Simulation summary

SnCd2HgSe4 (I-4) by DFT (PBEsol) → atomic volume 30 Å³/atom
tetragonal MoWIr₂Rh₆Ni₆ (I4̄2m) by DFT (r2SCAN) → atomic volume 13 Å³/atom
monoclinic Cs₂Ga₂As₂O (C2/m) by OFR2 → atomic volume 26 Å³/atom
C40 VSi2 (P6222) by PET-MAD-S 1.6 (machine-learned potential) → atomic volume 12 Å³/atom [observed: volume = 12.82 Å³/atom (diffraction)]
triclinic Ge₄Te₃SSe₄ (P1) by PET-MAD-S 1.6+D3(BJ) (machine-learned potential) → atomic volume 30 Å³/atom
orthorhombic Tl₃ClBr₂ (Immm) by r²SCAN+rVV10 → atomic volume 35 Å³/atom
orthorhombic Ta-Mo-Ru-Pt compound TaMoRuPt (Pmmm) by hybrid DFT (HSE06) → atomic volume 15 Å³/atom
monoclinic FeTa₂O₆ (iron tantalum oxide) (C2/m) by hybrid DFT (HSE06) → atomic volume 12 Å³/atom [observed: FeTa2O6 (P42/mnm): volume = 11.58 Å³/atom (diffraction)]
tetragonal BaCdCr₂O₈ (barium cadmium chromium oxide) (I4̄m2) by hybrid DFT (HSE06) → atomic volume 16 Å³/atom
tetragonal SrCo₂Sb₂ (strontium cobalt antimonide) (I4/mmm) by DFT (PBEsol) → atomic volume 20 Å³/atom
monoclinic GeO₂ (C2/m) by r²SCAN+rVV10 → atomic volume 10 Å³/atom [observed: GeO2 (P42/mnm): volume = 9.20 Å³/atom (diffraction)]
monoclinic ZnAl₂SnN₄ (zinc aluminum tin nitride) (Pm) by PET-OMat-S (machine-learned potential) → atomic volume 12 Å³/atom